Formula  Symmetry  Case  measured  Functional  Remark  Result
ScO  R-3m  (10-10) surface, 9.5 Å film  -  LDA  doubtful: it includes the strain energy of another functional's geometry  E<sub>surf</sub> 1.55 J m-2
Pb<sub>6</sub>SSe<sub>3</sub>Te<sub>2</sub>  P4mm, tetragonal  neutral Te<sub>Se</sub> center (site 1 of 3), 24 atoms per supercell  -  HSE06  -  computed max. energy gap near E<sub>F</sub> 0.783 eV; computed energy separation between the highest filled and lowest empty states 0.783 eV
Nb<sub>5</sub>B<sub>2</sub>P  Fmmm, orthorhombic  As<sub>P</sub> center, sublattice concentration 1/4  -  r2SCAN  -  cell parameter a 8.797 Å; lattice parameter b 8.798 Å; lattice constant c 11.56 Å; mean dopant–neighbour distance over the 10 closest atoms 2.716 Å; ΔV/V (per-atom volumes) 0.769 %
BaMgAg  I4/mmm  -  -  PET-OMAD-S (machine-learned potential)  -  Voigt–Reuss–Hill shear modulus 12.79 GPa; Hill-averaged Young's modulus 32.40 GPa; second-order elastic constant C<sub>11</sub> 47.24 GPa; second-order elastic constant C<sub>12</sub> 10.00 GPa; second-order elastic constant C<sub>13</sub> 16.06 GPa; second-order elastic constant C<sub>33</sub> 31.51 GPa
Co3Ni2O8  C2/m  -  -  PBEsol  -  electronic density of states near the Fermi level (within about 0.4 eV) 0.620 states/eV per atom; spin polarisation near the Fermi level -6.41 %; Voigt–Reuss–Hill shear modulus 84.09 GPa; Hill-averaged Young's modulus 216.9 GPa; highest spin magnetic moment among all atomic sites 1.081 μ_B; ν (Hill average) 0.290
TiGeO<sub>4</sub>  Cm, monoclinic  neutral V<sub>O</sub> center (site 5 of 8), 36 atoms per supercell  -  LDA  -  computed max. energy gap near E<sub>F</sub> 1.682 eV; computed energy separation between the highest filled and lowest empty states 1.682 eV
Cs<sub>2</sub>PuO<sub>2</sub>Cl<sub>4</sub>(001) surface  C2/m, monoclinic  17.7 Å thick film  -  r2SCAN  doubtful: it includes the strain energy of another functional's geometry  E<sub>surf</sub> -0.08 J m-2
TiMnRuAl  F-43m  -  -  PET-OMat-S (machine-learned potential)  -  bulk modulus B<sub>0</sub> 178 GPa
MoI<sub>3</sub>  Pmmn, orthorhombic  neutral V<sub>I</sub> center (site 3 of 4), Mo-rich case, periodic cell with 32 atoms  -  r²SCAN+rVV10  -  defect formation energy 2.04 eV
Y5Sc4In4  I4/m  -  -  vdW-DF3-opt1  doubtful: it includes the strain energy of another functional's geometry  ΔH<sub>f</sub> -0.36 eV per atom
CaNbO<sub>3</sub>(11-20) surface  R3c, rhombohedral  8.3 Å thick film  -  PBEsol  -  computed band gap 0.00 eV
Ni<sub>10</sub>PbSiAs<sub>2</sub>  I4/mmm, tetragonal  -  -  PBEsol  doubtful: the cell and its end members may not have kept one structure  excess enthalpy over a mechanical mixture of P4/mmm Ni<sub>5</sub>PbAs and P4/mmm Ni<sub>5</sub>SiAs 22.15 meV atom⁻¹
AgSbH<sub>4</sub>F<sub>2</sub>  I4/mmm, tetragonal  -  -  rSCAN  doubtful: it includes the strain energy of another functional's geometry  excess enthalpy over a mechanical mixture of Fm-3m AgSbF<sub>6</sub> and Fm-3m AgSbH<sub>6</sub> 4.160 meV atom⁻¹
La<sub>6</sub>ZnIn<sub>5</sub>  Cmmm, orthorhombic  -  -  AM05  -  computed band gap 0.00 eV
MgLaSn  I4/mmm, tetragonal  -  -  OFR2  doubtful: it includes the strain energy of another functional's geometry  ΔH<sub>f</sub> -0.68 eV per atom
Zr<sub>2</sub>Nb(100) surface  P4/nmm, tetragonal  8.3 Å thick film  -  WC  -  electronic density of states near the Fermi level (within about 0.2 eV) 1.443 states/eV per atom
Sc4N2Se3  C2/m  (010) surface, 3.7 Å film  -  r2SCAN  -  ionization potential (IP) 6.26 eV
ReO3-type ScF<sub>3</sub>  -  H<sub>F</sub> center, sublattice concentration 1/24  -  r²SCAN+SOC  -  substitution energy E<sub>sub</sub> 5.36 eV
Cs<sub>5</sub>HF<sub>4</sub>(110) surface  I4/m, tetragonal  6.7 Å thick film  -  HSE06  -  E<sub>surf</sub> 0.19 J m-2
tetragonal PbO  -  In<sub>Pb</sub> center, sublattice concentration 1/16  undoped PbO (tetragonal alpha-PbO, P4/nmm): band gap 1.9 eV (optical measurement)  rev-vdW-DF2  doubtful  computed max. energy gap near E<sub>F</sub> 0.589 eV
BeZnGe<sub>2</sub>As<sub>4</sub>  I-4, tetragonal  -  -  PBEsol  -  cell parameter a 5.516 Å; lattice constant c 11.04 Å; D<sub>calc</sub> 5.133 g/cm3; mean nearest-neighbor separation 2.326 Å; average distance between Ge and its 4 nearest neighbours 2.445 Å
Mg<sub>2</sub>TaN<sub>3</sub>(010) surface  C2/m, monoclinic  13.9 Å thick film  -  optPBE-vdW  -  ionization potential (IP) 4.73 eV
CaPtP(110) surface  Pmc2<sub>1</sub>, orthorhombic  7.7 Å thick film  -  rev-vdW-DF2  -  EA 3.52 eV
GeSiO<sub>4</sub>  P-42<sub>1</sub>m, tetragonal  -  -  HSEsol  -  computed max. energy gap near E<sub>F</sub> 5.123 eV; computed energy separation between the highest filled and lowest empty states 5.123 eV